Simulation summary

tetragonal tungstic oxide (space group P4/nmm), shear strain of +2.25% between the [001] and [100] directions
functional: N12-SX
calculated lowest direct bandgap: 1.998 eV
strain energy per atom: 1.438 meV atom⁻¹
σ_shear: 1.473 GPa
expt.: unstrained WO3 (P21/c): smallest direct gap 3.5 eV (direct optical gap, photoelectrochemical)

Sc2Se3 (space group Fddd), -1.5% uniaxial strain along [001]
functional: HSE06
calculated E_gap: 1.37 eV
expt.: unstrained Sc2Se3 (Fddd): band gap 2.13 eV

BaSrHfS4 (space group Cmmm), (001) in-plane biaxial strain of +0.5%
functional: HSE06
atomic volume: 26.9 A^3/atom

NiCoSi4 (space group R-3m), on the lattice of IrCoSi4
functional: r2SCAN
average distance from each atom to its closest neighbor: 2.352 Å
⟨d_NN⟩ (Ni site, 8-fold coordination): 2.402 Å

Ir3Fe (space group P63/mmc)
functional: HSE06
remark: not the ground state
calculated E_gap: 0.00 eV

Nb4HgAlC2 (space group P-6m2)
functional: PET-OMat-S (machine-learned potential)
formation energy from the elements: -0.43 eV atom⁻¹

Ni2RuTaO6 (space group R3)
functional: OFR2
remark: doubtful: it includes the strain energy of another functional's geometry
formation energy from the elements: -1.54 eV atom⁻¹

Sr2VO3 (space group C2/m)
functional: r2SCAN
remark: doubtful
maximum spin magnetic moment on a single atom: 2.179 μ_B

Cr2NbWN4 (space group P3m1)
functional: PBEsol
atomic volume: 10.9 A^3/atom

InGaS3 (space group P61), -1.5% uniaxial strain along [0001]
functional: HSE12s
calculated lowest direct bandgap: 3.370 eV
expt.: unstrained InGaS3 (P61): band gap 2.73 eV (imaging spectroscopic ellipsometry)

CSi7 (space group P-4m2), uniaxially strained by -1.5% along [110]
functional: PBEsol
D(E) averaged from about 0.2 eV below to about 0.2 eV above E_F: 0.063 states/eV per atom
strain energy per atom: 1.661 meV atom⁻¹
tension-positive uniaxial stress: -1.996 GPa

Li2MgCl4 (space group Cmmm)
functional: PBEsol
conduction-band effective mass: 0.40 m_e

ScPdSn (space group P-62m), uniaxially strained by +2% along [0001]
functional: HSE06
calculated E_gap: 0.00 eV

In5GaAs3Sb3 (space group P3m1)
functional: MACE-MPA-0 (machine-learned potential)
atomic volume: 31.9 A^3/atom

InGa6P4Sb3 (space group Cm)
functional: mTASK
median optical transition energy E_med: 4.682 eV

HfVRuNi (space group P4mm)
functional: TASK
D(E) averaged from about 0.2 eV below to about 0.2 eV above E_F: 0.904 states/eV per atom
⟨v_F⟩: 2.494 10⁵ m/s